MoFe₃O₆ (P1̄)
functional: r2SCAN+U
density: 5.57 g/cm^3
E_compound − E_competing phases: 57 meV atom⁻¹

Li₂CO₃ (Imm2)
functional: r2SCAN+rVV10
net spin moment: 0.00 μ_B/atom

CsCl-type CsI (Pm-3m)
functional: AFQMC on cohesion (with the RPA's size correction)
auxiliary-field QMC cohesive energy E_coh: 2.89 eV/atom
correlation fraction of the cohesive energy (E_coh^corr/E_coh): 31 %
expt.: cohesive energy 2.68 eV per atom

SbAsS₂F₂ (Pmc2₁)
functional: r2SCAN+D4
net spin moment: 0.00 μ_B/atom

Nb₃Ra₂RbO₁₀ (P1)
functional: DFT-HSE06
calculated smallest direct gap: 4.11 eV
density: 6.73 g/cm^3

YLuCl₆ (R3)
functional: r2SCAN+rVV10
net spin moment: 0.00 μ_B/atom

Ca2Mn3O8 (C2/m)
functional: r2SCAN+U
calculated band gap after filling with lithium: 0.89 eV

Cs₅SeI₃ (P6₃/mcm)
functional: DFT-HSE06
calculated smallest direct gap: 2.21 eV

Ca5Ir2Ge (I4/mcm)
functional: DFT-r2SCAN
volume: 25.7 A^3/atom

Cr₂F₅ (C2/c)
functional: DFT-r2SCAN
volume: 11.9 A^3/atom
expt.: volume 12.87 Å³/atom (diffraction)

LaI₃ (Cmcm)
functional: DFT-r2SCAN
volume: 41.5 A^3/atom

Pb₃P₂O₈ (C2/m)
functional: r2SCAN+rVV10
E_f: -2.08 eV/atom
expt.: Pb3P2O8 (C2/c): formation enthalpy -620.3 kcal/mol (single crystal, 298 K)

As₂TeSe₂ (Cm)
functional: HSE06+D3
volume: 25.4 A^3/atom

AuCsS₂ (P4/mbm)
functional: DFT-r2SCAN
density: 5.54 g/cm^3
E_compound − E_competing phases: 4 meV atom⁻¹
cohesive energy: 3.22 eV/atom

FeSb₂ (I4/mcm)
functional: DFT-r2SCAN
E_f: 0.25 eV/atom
expt.: FeSb2 (Pnnm): formation enthalpy -15.1 kJ/mol (298 K)

vacancy-ordered double perovskite Cs₂TeI₆
functional: DFT-r2SCAN
E_f: -0.95 eV/atom

TiGe₂ (Cmcm)
functional: DFT-PBE
shear modulus of elasticity: 71 GPa
modulus of elasticity in tension: 175 GPa

Th₂AsN₂ (P3̄m1)
functional: DFT-r2SCAN
net spin moment: 0.10 μ_B/atom

B1 MnO
functional: PBE+U
net spin moment: 0.00 μ_B/atom

Co₂FeHf (Fm3̄m)
functional: DFT-r2SCAN
E_f: -0.23 eV/atom

PdZnCs₂F₆ (Fm3̄m)
functional: r2SCAN+rVV10
r2SCAN (∂p/∂T)_V at 300 K: 3.84 MPa/K

Pb₂TlSbTe₄ (Cmmm)
functional: DFT-r2SCAN
E_f: -0.38 eV/atom

hexagonal Al₂SrO₄ (P6₃22)
functional: r2SCAN+U
calculated band gap: 4.11 eV
expt.: Al2SrO4 (P21): band gap 6.5 eV

monoclinic ZrO₂
functional: r2SCANh
E_f: -3.78 eV/atom
expt.: formation enthalpy -1100.6 kJ/mol (baddeleyite)

SnRb₂F₆ (P3̄m1)
functional: DFT-r2SCAN
E_f: -3.00 eV/atom

β-NaVO3 (Pnma)
functional: DFT-r2SCAN
net spin moment: 0.00 μ_B/atom

Rh2InAl (P4/mmm)
functional: DFT-r2SCAN
density: 9.72 g/cm^3
E_compound − E_competing phases: 25 meV atom⁻¹
cohesive energy: 5.03 eV/atom
electronic density of states at the Fermi level N(E_F): 0.30 per eV per atom

RbV2HTe2 (P4/mmm)
functional: DFT-r2SCAN
net spin moment: 0.00 μ_B/atom

RhLaSi (P4/nmm)
functional: DFT-r2SCAN
density: 6.77 g/cm^3
E_compound − E_competing phases: 51 meV atom⁻¹
cohesive energy: 5.68 eV/atom
electronic density of states at the Fermi level N(E_F): 0.16 per eV per atom

InAgRb₂Br₆ (P2₁/c)
functional: r2SCAN+rVV10
volume: 31.5 A^3/atom

SrCs₃F₅ (Amm2)
functional: DFT-r2SCAN
E_f: -3.29 eV/atom

LiBiO2 (C2/c)
functional: DFT-HSE06
calculated smallest direct gap: 3.73 eV
density: 5.41 g/cm^3
E_compound − E_competing phases: 40 meV atom⁻¹